Simulation summary

Crystal	Symmetry	System	experiment	Theory	Remark	Result
LaIr2Al2	I4/mmm	-	-	vdW-DF3-opt2	-	DOS near E<sub>F</sub> (about ±0.2 eV) 0.517 states/eV per atom
GaCuMgSr	No. 160	-	-	DFT-PBEsol	doubtful	mean magnitude of the group velocity on the Fermi surface 4.936 10⁵ m/s
ZnBe<sub>3</sub>SeTe<sub>3</sub>	No. 6	(100) biaxial strain, ε = -2%	-	DFT-r2SCAN	without LO-TO splitting	ω<sub>max</sub>(Γ) 536 1/cm
Au<sub>2</sub>Ta<sub>3</sub>	No. 139	-	-	DFT (LDA)	doubtful: it includes the strain energy of another functional's geometry	E<sub>f</sub> -0.16 eV/atom
CdBeGeTe<sub>4</sub>	No. 82	-	-	DFT-PBEsol	-	E<sub>f</sub> -0.19 eV/atom
AgPtCa<sub>6</sub>	No. 38	+1.5% uniaxial strain parallel to [010]	-	DFT-r2SCAN	-	mean atomic volume 32.5 Å3/atom
ordered In<sub>0.6</sub>Ga<sub>0.4</sub>As<sub>0.2</sub>P<sub>0.8</sub>	No. 44	-	-	DFT-PBEsol	-	longitudinal sound speed in the polycrystalline material 4.984 km s⁻¹; transverse wave speed c<sub>T</sub> in a polycrystalline solid 2.761 km s⁻¹; Debye temperature derived from elastic moduli 318.9 K
rock-salt CaO	No. 225	(111) biaxial strain, ε = -1.6%	unstrained CaO (Fm-3m): volume = 13.92 Å³/atom (298 K, diffraction)	SevenNet-l3i5 (machine-learned potential)	-	mean atomic volume 13.9 Å3/atom